Computed values

Formula; Space group; System; Method; Remark; Result; experimental value
SrBa2NSb; #123; -; AM05; -; bulk modulus K 42 GPa; -
gallium aluminum phosphide GaAlP2; #115; -2.4% biaxial strain in the (110) plane; GFN1-xTB (tight binding); -; average volume per atom 21.4 Å^3/atom; -
VTiCN; R3m; -; r²SCAN; -; average volume per atom 9.3 Å^3/atom; -
NbMoN; P4/nmm; +2% biaxial strain in the (001) plane; r²SCAN; without LO-TO splitting; highest-frequency Γ mode without LO–TO splitting 592 cm-1; -
Ca3SiO; #74; -3.6% uniaxial strain along [010]; r²SCAN; -; "cell length a 6.673 Å; unit-cell edge length b 9.050 Å; c 6.716 Å; crystallographic density Dx 2.691 g cm⁻³; average nearest-neighbour interatomic distance 2.474 Å; d_min(Ca–first shell) 2.279 Å"; Ca3SiO (Imma): a = 6.668, b = 9.43, c = 6.668 Å (single crystal, 295 K, single-crystal XRD, on the paper's own axes)
In5P3As2; Imm2; -; r²SCAN; -; average volume per atom 26.8 Å^3/atom; -
Rb2SeCl4I2; #87; -; GGA-PBEsol; -; "lowest zone-center optical phonon frequency (negative if imaginary) 13.74 cm-1; one-third of the trace of the high-frequency dielectric tensor 4.787; long-wavelength index of refraction (isotropic average) 2.188; extraordinary minus ordinary refractive index 0.446"; -
magnesium zirconium sulfide Mg2ZrS4; #12; -; r²SCAN; -; formation enthalpy -1.66 eV/atom; -
magnesium hafnium titanium oxide Mg2HfTiO6; #146; -; HISS; -; average volume per atom 10.6 Å^3/atom; -
magnesium germanium nitride (MgGeN2); #166; -0.5% uniaxial strain along [11-20]; PET-OMAD-S (machine-learned potential); -; "average lattice thermal conductivity at room temperature 20.83 W m-1 K-1; lattice contribution to the thermal conductivity normal to the c axis at room temperature 22.87 W m-1 K-1; lattice thermal conductivity in the c direction at room temperature 16.75 W m-1 K-1; lattice thermal conductivity (κxx + κyy + κzz)/3 at room temperature with one isotope per element 22.12 W m-1 K-1"; -
In4N2PAs; I-4; +1.5% biaxial strain in the (001) plane; r²SCAN; -; "elastic strain energy 2.870 meV/atom; mean in-plane normal stress in the tension-positive convention 1.466 GPa"; -
CdY2Ag intermetallic; #123; +1.2% biaxial strain in the (001) plane; r²SCAN; -; "cell length a 3.708 Å; c 7.335 Å; crystallographic density Dx 6.554 g cm⁻³; average nearest-neighbour interatomic distance 3.178 Å; d_min(Ag–first shell) 3.157 Å; largest Ag–ligand distance in the first coordination shell 3.157 Å"; -
AlCdSbO; #8; -; r²SCAN; -; "DOS within ~0.4 eV of EF 0.146 states/eV per atom; maximum phonon frequency at Γ (simulation cell) 710.9 cm-1"; -
RuB2; Pmmn; +1% biaxial strain in the (100) plane, other dimensions held; HSE; -; "DOS within ~0.2 eV of EF 0.119 states/eV per atom; elastic strain energy 4.460 meV/atom; mean in-plane normal stress in the tension-positive convention 7.868 GPa"; -
Zn3S2Se; #160; +1.5% biaxial strain in the (0001) plane; optPBE-vdW; -; "elastic strain energy 3.664 meV/atom; mean in-plane normal stress in the tension-positive convention 1.869 GPa"; -
AlInPAs; #156; at 2 GPa; r²SCAN; without LO-TO splitting; highest-frequency Γ mode without LO–TO splitting 427 cm-1; -
InFBrI; #160; -; r2SCAN+D3(BJ); doubtful; harmonic average of the effective mass of holes over crystal directions 0.663 m_0; -
Al4InSb3As2; #119; -; DFT-LDA; without LO-TO splitting; highest-frequency Γ mode without LO–TO splitting 350 cm-1; -
Fe2BaSi2N; #139; -; r2SCAN+rVV10; -; calculated bandgap 0.00 eV; -
magnesium lead fluoride MgPbF6; #148; -; DFT-LDA; doubtful: it includes the strain energy of another functional's geometry; formation enthalpy -2.73 eV/atom; -
Co7Al intermetallic; #225; -; r²SCAN; without LO-TO splitting; highest-frequency Γ mode without LO–TO splitting 379 cm-1; -
Ti3SSe5; P3m1; at 2 GPa; HSE06+D3(BJ); -; calculated bandgap 0.00 eV; -
SnSiGe2; Pm; -; r2SCAN+SOC; -; average volume per atom 25.0 Å^3/atom; -
β-oxalic acid (C2H2O4); -; at 2 GPa; HSE06+D3(BJ); without LO-TO splitting; highest-frequency Γ mode without LO–TO splitting 2960 cm-1; -